First-principles data

## BiAlCd<sub>2</sub>O<sub>6</sub> in #146, neutral bismuth vacancy (VBi), supercell of 40 atoms
DFT (PBEsol) results
net spin magnetisation per cell: 5 μB
maximum local spin moment: 0.568 μB

## CuAu-type IrNb, zirconium at the iridium position (ZrIr), 1/16 substitution
DFT (PBEsol) results
substitution energy: 1.45 eV

## ZnPd<sub>5</sub> in #189, (10-10) facet, 8.2 Å thick layer
MS-B86bl results
calculated bandgap energy: 0.00 eV

## TiHfSe<sub>2</sub>Te<sub>2</sub> in #156, arsenic at the tellurium position (AsTe) (site 1 of 4), 1/12 substitution
optB88-vdW results
density of states N(E) averaged over approximately E<sub>F</sub> ± 0.4 eV: 0.395 states/eV per atom

## Ba2NiP in R3m, La substituting for Ba (site 2 of 2), 1 in 14
DFT (r2SCAN) results
unit-cell parameter a: 4.167 Å
cell length c: 25.98 Å
average bond length at the dopant site (6 nearest neighbors): 2.917 Å
per-atom volume change ΔV/V<sub>0</sub>: -1.345 %

## CoTiSi in #189, vanadium at the titanium position, 1/9 substitution
hybrid DFT (HSE06) results
density of states N(E) averaged over approximately E<sub>F</sub> ± 0.4 eV: 0.311 states/eV per atom
spin polarization ratio near the Fermi energy: -1.58 %
net spin magnetisation per cell: 10.66 μB
maximum local spin moment: 1.600 μB

## rhombohedral AlLaO<sub>3</sub> in #167, titanium at the lanthanum position (TiLa), 1/8 substitution
DFT (r2SCAN) results
remark: doubtful: the run may have ended in a false, metastable or unconverged electronic or spin state
calculated widest band gap in the vicinity of the Fermi level: 2.545 eV
calculated ε(lowest unoccupied) − ε(highest occupied): 0.000 eV
measured: undoped AlLaO3 (R-3c): band gap 5.6 eV (single crystal, optical measurement)

## AcHO<sub>2</sub> in #4, (100) facet, 12.7 Å thick layer
optB86b-vdW results
calculated bandgap energy: 2.83 eV

## In<sub>3</sub>AgSb<sub>2</sub>Te<sub>2</sub> in #115
SevenNet-l3i5 (machine-learned potential) results
second-order elastic constant C<sub>44</sub>: 13.30 GPa
VRH Poisson's ratio: 0.360

## CuI in #164, sulfur at the iodine position (SI), 1/18 substitution
HSE06+D3(BJ) results
remark: doubtful: the k-mesh, or the interpolation on it, may be too coarse
calculated widest band gap in the vicinity of the Fermi level: 2.321 eV
measured: undoped CuI (F-43m): band gap 3.0 eV

## GaBaLiP<sub>2</sub> in #12, (100) facet, 10.8 Å thick layer
vdW-DF-C09 results
EA: 2.48 eV

## Mg5YPt in Cmcm, Zn substituting for Pt, 1 in 6
hybrid DFT (HSE06) results
density of states N(E) averaged over approximately E<sub>F</sub> ± 0.4 eV: 0.413 states/eV per atom